First-principles data

Os9O10 (space group P-1), on the lattice of Fe9O10
functional: DFT-PBEsol
calculated VBM–CBM gap: 0.00 eV

In3Rh4Sc (space group R-3m), +6.75% shear strain between [1-100] and [0001]
functional: DFT-r2SCAN
avg. NN distance rNN: 2.737 Å
distance from indium to the closest atom in its first coordination shell: 2.731 Å
distance from indium to the furthest atom in its first coordination sphere: 2.854 Å

C11H24Cl6Ga2Te2 (space group P-1)
functional: DD-RSH-CAM
calculated Eg (direct): 6.814 eV

ordered Cu3Si0.5Ge0.5 (space group Pmm2), -3% uniaxial strain along [100], other dimensions held
functional: DFT-r2SCAN
avg. NN distance rNN: 2.486 Å
distance from silicon to the closest atom in its first coordination shell: 2.467 Å
distance from silicon to the furthest atom in its first coordination sphere: 2.631 Å

PdCo4Sc5 (space group P4/mmm)
functional: DFT (LDA)
remark: doubtful: it includes the strain energy of another functional's geometry
ΔHf: -0.49 eV/atom

MoLi3O3F3 (space group R3)
functional: DD-r²SCANH
calculated Eg (direct): 7.698 eV

iron monosulfide (space group P63/mmc)
functional: SevenNet-0 (machine-learned potential)
average volume per atom: 12.5 Å3/atom
experiment: FeS (P-62c): volume = 15.08 Å³/atom (294 K, diffraction)

IrNi2AgO6 (space group R3)
functional: r²SCAN+rVV10
remark: doubtful
DOS near EF (about ±0.2 eV): 0.588 states/eV per atom
degree of spin polarisation around EF: -4.81 %
highest spin magnetic moment among all atomic sites: 1.416 μB

AlB6As7 (space group R3)
functional: SOGGA
Debye characteristic temperature from elastic data: 604.6 K

Cu4Zn2Ru (space group R3m)
functional: DFT-HSE06
remark: doubtful: it includes the strain energy of another functional's geometry
ΔHf: 0.08 eV/atom

Au3LiNa2C6 (space group R32)
functional: DSH
energy at which optical absorption first reaches 10 per micrometre: 4.338 eV
R(589 nm): 11.38 %
index of refraction at 589 nm: 2.018
extinction coefficient κ (λ = 589 nm): 0.000
index of refraction at 193 nm: 2.195
extinction coefficient κ (λ = 193 nm): 1.070

SnH3Cl (space group Cmc21)
functional: HSE06+D3
calculated VBM–CBM gap: 5.71 eV

AlPtV (space group P63/mmc), on the lattice of MnPtAl
functional: DFT-PBEsol
DOS near EF (about ±0.2 eV): 1.113 states/eV per atom
degree of spin polarisation around EF: 10.24 %
GH: 52.86 GPa
Hill Young's modulus EH: 145.8 GPa
elastic stiffness constant C11: 351.0 GPa
elastic stiffness constant C12: 183.9 GPa

In3VO6 (space group R3), spins alternating (0001) planes
functional: DFT-PBEsol
highest spin magnetic moment among all atomic sites: 1.693 μB
energy relative to the ferromagnetically initialized configuration: 12.02 meV per V atom

LaBaO6I (space group P312)
functional: TASK
electron effective mass m*: 1.09 mₑ

vysotskite (palladium monosulfide) (space group P42/m)
functional: DFT-HSE06
average volume per atom: 17.2 Å3/atom
experiment: volume = 17.07 Å³/atom (diffraction)

Co4Ta2Si3Ge (space group Amm2)
functional: DFT-HSE06
calculated VBM–CBM gap: 0.00 eV

FeCu4Ni4 (space group I4/mmm)
functional: PET-OMat-S (machine-learned potential)
average volume per atom: 11.3 Å3/atom

FeMn3Hf2 (space group R-3m)
functional: DFT-r2SCAN
DOS near EF (about ±0.2 eV): 0.730 states/eV per atom
degree of spin polarisation around EF: 58.34 %
highest spin magnetic moment among all atomic sites: 1.772 μB

Ta2LaNaO6 (space group Fm-3m)
functional: DFT-PBEsol
DOS near EF (about ±0.2 eV): 0.284 states/eV per atom

Zr6CBi (space group R-3), on the lattice of Zr6CSb
functional: DFT-r2SCAN
elastic stiffness constant C33: 198.9 GPa
elastic stiffness constant C44: 55.05 GPa
VRH Poisson's ratio: 0.287
longitudinal wave speed cL in a polycrystal: 5.057 km/s
transverse acoustic velocity vT in polycrystalline form: 2.765 km/s
Debye characteristic temperature from elastic data: 332.8 K

In4NP2As (space group Pm)
functional: DFT-PBEsol
Debye characteristic temperature from elastic data: 276.9 K

AuSrSi2 (space group Cmcm)
functional: MS1
DOS near EF (about ±0.2 eV): 0.331 states/eV per atom

TiZrHf2O8 (space group C2/m), +1.5% biaxial strain in the (001) plane
functional: DFT-PBEsol
electron effective mass m*: 1.08 mₑ

Mn4As3 (space group C2/m)
functional: DFT-PBEsol
remark: not the ground state
average volume per atom: 13.7 Å3/atom

Cr2Ti2N3 (space group I4/mmm)
functional: PET-OMat-S (machine-learned potential)
elastic stiffness constant C44: 96.38 GPa
VRH Poisson's ratio: 0.175
longitudinal wave speed cL in a polycrystal: 7.409 km/s
transverse acoustic velocity vT in polycrystalline form: 4.651 km/s
Debye characteristic temperature from elastic data: 707.3 K

L10 manganese aluminum
functional: DFT-HSE06
calculated VBM–CBM gap: 0.00 eV

plutonium (space group Fddd), +2.4% biaxial strain in the (010) plane
functional: DFT-PBEsol
average volume per atom: 17.2 Å3/atom
experiment: unstrained Pu (P21/m): volume = 20.03 Å³/atom (diffraction)

Ge2SiN4 (space group I-42d)
functional: DFT-r2SCAN
average volume per atom: 10.7 Å3/atom

rutile tungsten(IV) oxide (space group P42/mnm)
functional: rev-vdW-DF2
remark: doubtful
DOS near EF (about ±0.2 eV): 0.296 states/eV per atom
total energy with respect to the R3m structure: 22.49 meV per atom

Pb4SnS2Te3 (space group I4mm), +1.6% biaxial strain in the (001) plane
functional: SCAN+rVV10
calculated Eg (direct): 0.323 eV

HgGe2SnTe4 (space group Cmmm)
functional: rMS-RPBEl
DOS near EF (about ±0.2 eV): 0.362 states/eV per atom